According to r²SCAN+U, alpha-FeSO₄ has a volume per atom of 11.6 Å3/atom. Measurements on FeSO4 (Pnma) find a volume of 11.81 Å³/atom (293 K, diffraction).
According to r²SCAN, CuAlO₂ (I4̄m2, no. 119) has a calculated E_gap of 1.89 eV.